First-principles data

Crystal & Symmetry & Case & experiment & Method & Remark & Cell volume per atom [Å³ per atom] \\
\hline
ordered Cs$_{0.5}$K$_{0.5}$YCdN$_2$ & I$\bar{4}$2m & (001)-plane biaxial strain: -1.6% & - & PBEsol & - & 22.5 \\
ordered In$_{0.5}$Ga$_{0.25}$Al$_{0.25}$N & Cm & +1.5% uniaxial strain parallel to [100] & - & PBEsol & - & 13.2 \\
Pt1 Sn4 & Ccce & (001)-plane biaxial strain: -1.5% & unstrained Pt1 Sn4 (Ccce): volume = 23.39 Å³/atom (diffraction) & LDA & - & 22.5 \\
TiWAl4 & F222 & - & - & PBE & - & 16.0 \\
Cd2 Mg1 O6 Sn3 & P4mm & external pressure of 4.5 GPa & - & SevenNet-l3i5+D3(BJ) (machine-learned potential) & - & 14.2 \\
Cd1 Te3 Zn2 & P3m1 & -2% uniaxial strain parallel to [1$\bar{1}$00] & - & PBE & - & 31.4 \\
strontium diiodide (SrI$_2$) & Fm$\bar{3}$m & (001)-plane biaxial strain: +3% & unstrained SrI2 (Pbca): volume = 41.18 Å³/atom (diffraction) & PBE & - & 45.6 \\
Al2PSb & R3m & +1% biaxial strain in the (0001) plane & - & AM05 & - & 25.1 \\
WMo3S7Se & P3m1 & -3% uniaxial strain along [1-100] & - & PBE+D3(BJ) & - & 17.3 \\
rock-salt silver monofluoride & - & - & volume = 14.89 Å³/atom (diffraction) & PBE+D3 & - & 15.8 \\
ordered Mg$_{0.25}$Cd$_{0.5}$Zn$_{0.25}$Se & Amm2 & -3.6% uniaxial strain parallel to [100] & - & PET-OMAD-S+D3(BJ) (machine-learned potential) & - & 25.0 \\
Ge3 Ir6 Si3 Zr1 & P$\bar{6}$m2 & - & - & PBE & - & 15.6 \\
Co1 Cu1 Fe3 Pd1 & Amm2 & - & - & PBEsol & - & 11.8 \\
Ge1 O8 Si2 Zr1 & Amm2 & external pressure of 1.5 GPa & - & PET-OMat-S (machine-learned potential) & doubtful: it relaxed to a cell whose proportions differ from the given one's by over 8% & 10.8 \\
ordered Mg$_{0.5}$Cd$_{0.5}$GaAlO$_4$ & Imm2 & -2% uniaxial strain parallel to [100] & - & r2SCAN & - & 10.4 \\
C1 Pb3 & P$\bar{4}$m2 & (001)-plane biaxial strain: +2% & - & PBEsol & - & 27.5 \\
Al1 Ga2 N3 & Imm2 & +1% uniaxial strain parallel to [010] & - & r2SCAN & - & 11.1 \\
beta-trisilicon tetranitride & P6$_3$/m & (11$\bar{2}$0)-plane biaxial strain: +2.25% & unstrained Si3N4 (P63/m): volume = 10.40 Å³/atom (295 K, diffraction) & PBEsol & - & 10.8 \\
InBSb2 & P3m1 & at 4.5 GPa & - & r2SCAN+SOC & - & 24.2 \\
Ca1 Mg1 & Pm$\bar{3}$m & - & - & PET-OMat-S (machine-learned potential) & - & 31.2 \\
titanium digermanide (TiGe$_2$) & I4/mmm & - & TiGe2 (Fddd): volume = 15.97 Å³/atom (diffraction) & optB88-vdW & - & 17.1 \\
ordered PbZr$_{0.5}$Ti$_{0.5}$O$_3$ & Pmm2 & - & - & PBE & - & 14.3 \\
Al1 O4 Rb1 Si1 & P6$_3$ & - & - & r2SCAN & - & 15.1 \\
MoCo & P4/mmm & - & - & RPBE & - & 13.6 \\
Al1 In2 Mn2 & Cmce & - & - & PBE & - & 17.5 \\
N6 Nb4 V1 Zr1 & P3m1 & - & - & PBEsol & - & 10.4 \\
Au2NiAg & F-43m & - & - & PET-OMat-S (machine-learned potential) & - & 16.2 \\
Mo1 N2 Ti1 & P3m1 & - & - & SevenNet-l3i5 (machine-learned potential) & - & 12.2 \\
Hg1 Se1 Sn1 Te1 & R3m & - & - & PBEsol & - & 26.5 \\
Ba1 C1 Co2 N1 & Fmmm & - & - & PBEsol & - & 16.6 \\
bcc vanadium metal & - & - & volume = 13.78 Å³/atom (diffraction) & MEAM (force field) & - & 13.5 \\
ordered Mg$_{0.5}$Cd$_{0.5}$Se & R3m & - & - & PBE & - & 28.2 \\